Calculated properties

Within PET-OMat-S (machine-learned potential), ZrTi2AgIn2 (I4/mmm) is found to have a bulk modulus of 95 GPa.
Within SevenNet-0 (machine-learned potential), C2NbW2Zr (Pm) is found to have a bulk modulus of 254 GPa.
PbSSeSn (Pmm2) was studied in PET-OMAD-S (machine-learned potential), where its bulk modulus equals 42 GPa.
AlNbO6Pb2 (Fm-3m) was studied in PBEsol, where its bulk modulus equals 185 GPa.
Within PBEsol, Ge5Si (P6_3mc) is found to have a bulk modulus of 72 GPa.
Within SevenNet-0 (machine-learned potential), TaAsO (P21/c) (remark: doubtful: it relaxed to a cell whose proportions differ from the given one's by over 8%) is found to have a bulk modulus of 141 GPa.
Within PBEsol, MoP2 (C2/m) is found to have a bulk modulus of 196 GPa. When MoP2 (Cmc21) is measured, the bulk modulus is 238 GPa (equation-of-state fit to compression data).
Al2Cd2Se5 (P-3m1) was studied in SevenNet-l3i5+D3(BJ) (machine-learned potential), where its bulk modulus equals 40 GPa.
Within MACE-MPA-0 (machine-learned potential), NaScTi2O6 (R3) is found to have a bulk modulus of 125 GPa.
Au (R-3m) was studied in PBEsol, where its bulk modulus equals 174 GPa. Measurements on Au (Fm-3m) find a bulk modulus of 169 GPa (298 K).
Within MACE-MPA-0 (machine-learned potential), ordered Hg0.25Mg0.75O (P-4m2) is found to have a bulk modulus of 100 GPa.
CdCu2S2SnTe2 (Fmm2) was studied in PBEsol, where its bulk modulus equals 60 GPa.